DFT results

Calculations on cubic AuMgTiZn (F-43m) with MS-PBEl yield an E<sub>f</sub> of -0.40 eV/atom.
Calculations on Mn3Si (Pm-3n) with TM yield a total magnetic moment per atom of 0.53 Bohr magnetons per atom.
Calculations on rhombohedral B<sub>2</sub>Ga<sub>2</sub>InSb<sub>5</sub> (R3m) with PET-OMAD-S (machine-learned potential) yield an incompressibility of 58 GPa.
With PET-OMat-S (machine-learned potential), we obtain for Pt2Pd2CoNi3 (C2/m) an E<sub>f</sub> of -0.04 eV/atom.
Calculations on CuInSe2 (P3m1) with PET-OMat-S (machine-learned potential) yield a cell volume per atom of 25.4 Å³ per atom. Experimentally, CuInSe2 (I-42d) has a volume of 24.29 Å³/atom (diffraction).
Calculations on TaRuCo (P63/mmc) (-3% uniaxial strain along [0001]) with DFT-PBEsol (remark: without LO-TO splitting) yield an ω<sub>max</sub>(Γ) of 302 cm-1.
With DFT-PBEsol, we obtain for hexagonal cadmium monosulfide (+2% uniaxial strain parallel to [0001]) a ΔE vs. the undeformed cell of 2.054 meV per atom and a σ (uniaxial, tension positive) of 1.366 GPa.
With HSEsol, we obtain for TiVSi (P4/nmm) (remark: without LO-TO splitting) an ω<sub>max</sub>(Γ) of 428 cm-1.
Calculations on trigonal Al<sub>3</sub>BiInP<sub>3</sub> (P3m1) (external pressure of 1.5 GPa) with DFT-HSE06 yield a calculated energy band gap of 0.35 eV.
With DD-PBE0+SOC, we obtain for tetragonal ordered Ba<sub>0.5</sub>Ca<sub>0.5</sub>InAlTe<sub>4</sub> (P422) ((001)-plane biaxial strain: -1%) a calculated energy band gap of 1.24 eV.
Calculations on orthorhombic N<sub>2</sub>ScY (Pmmn) with DFT-r2SCAN yield a hole effective mass m<sub>h</sub>* harmonically averaged over directions of 0.369 m₀.
With evGW@r²SCAN, we obtain for orthorhombic ordered In<sub>0.25</sub>Al<sub>0.75</sub>P<sub>0.25</sub>As<sub>0.75</sub> (Pmm2) (external pressure of 4 GPa) a calculated energy band gap of 2.05 eV.